* La2AuO2 in I4/mmm: r2SCAN density 7.925 g/cm³, mean distance to the nearest neighbour 2.599 Å, lattice constant a 4.081 Å, lattice constant c 12.75 Å, mean distance from the La site to its 4 nearest neighbours 2.375 Å
* SrMgZn in P4/nmm: PBEsol (remark: without LO-TO splitting) top optical phonon 229 cm⁻¹
* AlBP2 in P-4m2: PET-OMat-S (machine-learned potential) lowest optical phonon at the zone centre (negative if imaginary) 109.6 cm⁻¹
* Mg5TeSe4 in Immm: r2SCAN lattice constant a 3.934 Å, lattice constant b 5.586 Å, lattice constant c 19.72 Å, density 4.330 g/cm³, mean distance to the nearest neighbour 2.728 Å
* Ti2SiO6 in C2: PBEsol energy of formation -2.98 eV per atom
* Sc2RuNi in P4/mmm: HSE06 bulk modulus 130 GPa
* CdGeTeO6 in P312: DD-RSH-CAM calculated band gap 5.49 eV
* CdGaSbTe in R3m, +2.25% biaxial strain parallel to (0001), zero out-of-plane strain: r2SCAN lowest optical phonon at the zone centre (negative if imaginary) 37.71 cm⁻¹
* Pt2ZrS3Se3 in P3m1, at a pressure of 2 GPa: HSE06+D3(BJ) calculated band gap 0.00 eV
* SiGe in Pmma, at 3 GPa: r2SCAN lattice constant a 3.879 Å, lattice constant b 3.885 Å, lattice constant c 5.480 Å, density 4.051 g/cm³, mean distance to the nearest neighbour 2.359 Å, shortest distance from Ge to its first shell of neighbours 2.375 Å
* Hf3NbNi2 in Fmm2: PET-OMat-S (machine-learned potential) bulk modulus 136 GPa
* cubic boron nitride, -0.5% [111] uniaxial strain: LDA volume 5.7 Å³ per atom [experiment: unstrained BN (F-43m): volume 5.91 Å³/atom (diffraction)]
* In3Al3P2Sb4 in P3m1, at 6 GPa: HISS calculated smallest direct gap 0.653 eV
* NaRhF6 in R-3, -2.4% biaxial strain parallel to (0001): PBEsol+SOC net moment 0.25 μB per atom
* W2Al2S5O3 in Imm2: AM05 volume 15.0 Å³ per atom
* AlB2 (aluminum diboride) in P6/mmm, +1% [0001] uniaxial strain: PBEsol (remark: without LO-TO splitting) top optical phonon 988 cm⁻¹ [experiment: unstrained AlB2 (hexagonal AlB2-type, P6/mmm): highest zone-centre phonon 980 cm⁻¹ (Raman scattering)]
* Mn8B3C in P422: PBEsol+DMFT largest lasting moment of a d shell in the paramagnet 0.409 μB, largest instantaneous moment of a d shell 1.985 μB, mass enhancement of the quasiparticles 1.504
* LaYO2H2 in P-4m2, 1 + 1 superlattice: HSE06 elastic Debye temperature 498.0 K
* La2PbSnO6 in R-3: LDA bulk modulus 101 GPa
* Mg2BeHgZn2Te4S2 in P1: r2SCAN energy of formation -0.77 eV per atom
* Ru2IrAg in Pmmm: PBEsol (remark: without LO-TO splitting) top optical phonon 212 cm⁻¹
* Sr2PbO4 (strontium orthoplumbate) in P21/m: PBEsol+D3(BJ) (remark: doubtful: it includes the strain energy of another functional's geometry) energy of formation -1.99 eV per atom [experiment: Sr2PbO4 (Pbam): formation enthalpy -2.317 eV/atom (powder, 298.15 K, isoperibol solution calorimetry in 6M HCl)]
* Sr2CrNbO6 in C2/m, at a pressure of 6 GPa: WC (remark: not the ground state) largest spin moment on one atom 2.513 μB
* CaNi3Al2 in P6/mmm: r2SCAN+rVV10 volume 14.8 Å³ per atom